Computed values

manganese aluminate spinel | r2SCAN+D3 (remark: D3 may have made this false) | local spin moment on Mn 3.94 Bohr magnetons [measured: ordered moment 3.7 μB (spinel, for Mn, neutron diffraction)]
FeB-type lanthanum monosilicide in Pnma | SCAN | V/N 26 Å^3/atom [measured: volume 25.16 Å³/atom (diffraction)]
CoGa2O4 (cobalt gallate) in Imma | PBEsol (remark: in its own antiferromagnetic order) | magnetic moment per atom 0.0 μB/atom
LiBa4Ga5Se12 in P-42_1c | PBE | V/N 29 Å^3/atom [measured: volume 27.35 Å³/atom (93 K, diffraction)]
Zr2Co in I4/mcm | r2SCAN+D3 | enthalpy of formation -0.2 eV/atom [measured: formation enthalpy -79.3 kJ/mol (by direct synthesis calorimetry)]
Ba2BiFeS5 in Pnma | PBE+U | longitudinal sound velocity 3.35 km/s | transverse sound speed cT 1.91 km/s | Debye temperature 207 K
Mg10Si3O14(OH)4 in Pnn2 | vdW-DF3-opt2 | V/N 9 Å^3/atom [measured: volume 8.94 Å³/atom (diffraction)]
Ba6Al4(B6O13)(B6O14)(BO3)2 in P-1 | PBEsol | calculated Eg (direct) 4.58 eV
wurtzite GaN in P63mc | HSE06+D3 | enthalpy of formation -0.7 eV/atom [measured: formation enthalpy -100 kJ/mol]
paramelaconite (Cu4O3) | r2SCAN+D3 | local spin moment on Cu 0.57 Bohr magnetons [measured: ordered moment 0.46 μB (single crystal, for Cu, single-crystal neutron diffraction)]
fluorite cadmium fluoride in Fm-3m, on the r2SCAN structure | HSE06 (remark: on the structure from r²SCAN, of the electrons alone, at long wavelengths) | real part of the refractive index 1.59 | double refraction 0.000 [measured: refractive index 1.56 (at 589 nm, 298 K)]
K2SiO3 (potassium metasilicate) in P2_1/c | r2SCANh | a-axis lattice constant 6.255 Å | lattice constant b 12.749 Å | cell parameter along the c axis 15.705 Å | angle between the a and c axes 107.29 degrees
wurtzite zinc oxide in P6_3mc | RPBE (remark: of the electrons alone, at long wavelengths) | real part of the refractive index 2.26 | double refraction 0.0165 [measured: refractive index 2.013 (zincite, at 589 nm), size of the birefringence 0.016 (zincite, at 589 nm, natural crystal, 99.63% ZnO)]
tetragonal dimanganese boride in I4/mcm | r²SCAN | magnetic moment per atom 0.0 μB/atom
Cs2MgGe3Se8 in P212121 | SCAN | V/N 32 Å^3/atom [measured: volume 30.95 Å³/atom (293 K, diffraction)]
Cu2Sb-type dimanganese antimonide | AM05 | V/N 15 Å^3/atom [measured: volume 18.17 Å³/atom (diffraction)]